With DFT (PBE), we obtain for Hf2ZrNbO8 (P-4m2) a volume of 11 Å^3/atom. With DFT (PBEsol), we obtain for Ti3NbN4 (R-3m) (+3% biaxial strain in the (0001) plane) a volume of 10 Å^3/atom. Calculations on TaPbSe2 (P-6m2) (at 2 GPa) with revPBE yield a volume of 25 Å^3/atom. Experimentally, TaPbSe2 (P-6m2) at ambient pressure has a volume of 23.96 Å³/atom (diffraction). With DFT (PBE), we obtain for L10 NiZn (P4/mmm) (-1% uniaxial strain along [110]) a volume of 12 Å^3/atom. Experiment gives unstrained NiZn (P4/mmm) a volume of 12.19 Å³/atom (diffraction).